PET-OMat-S (machine-learned potential) gives Zr3Ge3N8 in R-3m (remark: without LO-TO splitting) a top optical phonon of 805 cm-1.

LDA predicts that TaNb3TiN5 in R3m (at 4 GPa) has a density of states within about 0.2 eV of the Fermi level of 0.439 states/eV per atom.

HSE06@PBE predicts that cubic cesium lead bromide in Pm-3m (ε_biax = +0.75% in the (001) plane) has a calculated band gap of 1.93 eV.

r²SCAN+D3(BJ) predicts that CaMg2Bi2 in P-3m1 has a calculated band gap of 1.04 eV.

EAM (force field) gives L10 AuAg in P4/mmm (ε_biax = +0.5% in the (100) plane) a volume of 16.8 Å³/atom.

r2SCAN gives T-lanthanum cuprate in I4/mmm a volume of 13.5 Å³/atom. Experimentally, La2CuO4 (Cmce) has a volume of 13.63 Å³/atom (diffraction).

MACE-MPA-0 (machine-learned potential) gives Mo3WSe8 in Imm2 (remark: doubtful: it includes the strain energy of another functional's geometry) an energy of formation of -0.64 eV/atom.

PBE predicts that HfZrTi2O8 in Pm (remark: doubtful) has a hole mass (harmonic mean over directions) of 6.589 m_e.

PBEsol gives CoNiGeSi in Pmc21 (+1.5% uniaxial strain along [010], other dimensions held) a mean distance to the nearest neighbour of 2.292 Å, a shortest distance from Ni to its first shell of neighbours of 2.280 Å and a longest distance from Ni to its first shell of neighbours of 2.791 Å.

PBEsol predicts that Hg2SSe in P3m1 (ε_biax = -1.2% in the (0001) plane) has a strain normal to the (0001) plane of 1.124 %.

r2SCAN predicts that cubic perovskite BaMoO3 in Pm-3m (at 10 GPa) has a lowest optical phonon at the zone centre (negative if imaginary) of 159.5 cm⁻¹.

WC gives BaSrTi2O6 in P4/mmm a calculated band gap of 1.81 eV. Measurements on Ba0.5Sr0.5TiO3 (alloy, Pm-3m) find an optical gap of 3.96 eV (film).

PET-MAD-S 1.6 (machine-learned potential) gives KGaSe2 in I-42d (ε_biax = +2.4% in the (001) plane) an energy relative to the unstrained cell of 6.246 meV/atom and a mean in-plane stress, positive in tension of 1.411 GPa.

MS2 predicts that Cd2SeTe in R3m has an energy of formation of -0.47 eV/atom.

PBEsol+U predicts that NiO (nickel oxide) in R-3m has a volume of 9.1 Å³/atom. Experiment gives NiO (Fm-3m) a volume of 9.12 Å³/atom (diffraction).

PBEsol predicts that Ba2SrSi6 in P-3m1 has a volume of 24.0 Å³/atom.

non-SCC DFTB (tight binding) predicts that SiO2 (silica) in P3121 (at 5 gigapascals) has an enthalpy relative to the P6222 structure of -46.04 meV/atom.

Stillinger-Weber (force field) predicts that HgZn3Te4 in Amm2 (under uniaxial strain of -3% in the [010] direction) has an energy relative to the unstrained cell of 4.704 meV/atom and a uniaxial stress, positive in tension of -1.688 GPa.

r²SCAN+rVV10 gives a two-dimensional crystal of MoO3 (molybdenum trioxide) an ionization energy of 8.90 eV.

PET-MAD-S 1.6 (machine-learned potential) gives Na6CSe in P-6m2 a lowest optical phonon at the zone centre (negative if imaginary) of -134.7 cm⁻¹.

PBE predicts that HfN in P-6m2 has a volume of 12.1 Å³/atom. Experimentally, HfN (Fm-3m) has a volume of 11.53 Å³/atom (diffraction).

PBEsol predicts that Zn4S3Te in P3m1 has an elastic constant C33 of 134.2 GPa, an elastic constant C44 of 23.92 GPa, a Poisson's ratio (Hill average) of 0.309, a longitudinal speed of sound in a polycrystal of 4.782 km/s, a transverse speed of sound in a polycrystal of 2.515 km/s and an elastic Debye temperature of 302.0 K.

MACE-MPA-0 (machine-learned potential) gives BaPbOS in R3m (-2% uniaxial strain along [0001]) an energy relative to the unstrained cell of 1.385 meV/atom and a uniaxial stress, positive in tension of -0.882 GPa.

PBEsol predicts that HfWRu2 in Pmmm has a volume of 15.6 Å³/atom.